{"formula": "Fr2KZrOF5", "sg": "I4mm", "xc": "r2SCAN + SOC", "r2SCAN Eg w/ SOC [eV]": 5.32}
{"formula": "NaPbCuF6", "sg": "P312", "xc": "DFT-r2SCAN", "hole effective mass mh* in the (001) plane [m0]": 2.7, "hole mass parallel to the c-axis [m0]": 1.3}
{"formula": "BaRu2Al9", "sg": "P6/mmm", "xc": "DFT-r2SCAN", "real part of the dielectric constant at a wavelength of 633 nm": 10, "ε″(633 nm)": 22}
{"formula": "Sc4MgZn3", "sg": "R-3m", "xc": "DFT-r2SCAN", "number of electrons in occupied 3d states per Sc atom": 2.1, "band center ε_3d − EF of occupied Sc states [eV]": -1.37, "number of electrons in occupied 3d states per Zn atom": 9.9, "band center ε_3d − EF of occupied Zn states [eV]": -7.13}
{"formula": "CaLa5Mg4", "sg": "P4/mmm", "xc": "DFT-r2SCAN", "shear modulus μ [GPa]": 18.8, "modulus of elasticity in tension [GPa]": 46.7, "Poisson's ratio": 0.24, "ρ [g/cm³]": 4.13, "bulk modulus −V(∂P/∂V) [GPa]": 29.7, "universal anisotropic index": 2.2}
{"formula": "Ti3ZnC", "sg": "Pm-3m", "xc": "DFT-r2SCAN", "orbital-resolved DOS at EF for Ti 3d (eV⁻¹ per Ti atom)": 0.93, "orbital-resolved DOS at EF for Zn 3d (eV⁻¹ per Zn atom)": 0.025, "orbital-resolved DOS at EF for C 2p (eV⁻¹ per C atom)": 0.042}
{"formula": "Y2Pd3CuAl4", "sg": "P-4m2", "xc": "DFT-r2SCAN", "hyperbolic bandwidth [eV]": 0.00, "mean interband ε″ (800–2500 nm)": 33}
{"formula": "KTlCl4", "sg": "I41/a", "xc": "r2SCAN+rVV10", "atomic volume [Å³/atom]": 29.5, "lab value": "volume 30.33 Å³/atom (diffraction)"}
{"formula": "BiAuCl6", "sg": "P-1", "xc": "r2SCAN+rVV10 shifted to the HSE06 gap", "index of refraction at 589 nm for light polarized perpendicular to the ab-plane": 2.00, "n (λ = 589 nm, E at 3° to a)": 2.37, "refractive index at 589 nm for light polarized at 22° to b": 2.47}
{"formula": "calcium borohydride borate", "sg": "Cmc21", "xc": "DFT-HSE06", "theoretical smallest direct band-gap energy Eg,dir [eV]": 6.39, "theoretical band gap including spin-orbit coupling [eV]": 6.39}
{"formula": "Y6RuAg5", "sg": "Cmmm", "xc": "DFT-r2SCAN", "electric field gradient Vzz at Ru [×10²¹ V/m²]": -1.71, "(Vxx − Vyy)/Vzz at the Ru site": 0.23, "absolute value of the nuclear quadrupole coupling constant of ruthenium [MHz]": 19.1, "highest nuclear quadrupole resonance frequency of ruthenium [MHz]": 5.66}
{"formula": "TiFe4Ga", "sg": "F-43m", "xc": "DFT-r2SCAN", "density of states at the Fermi level [per eV per atom]": 0.45}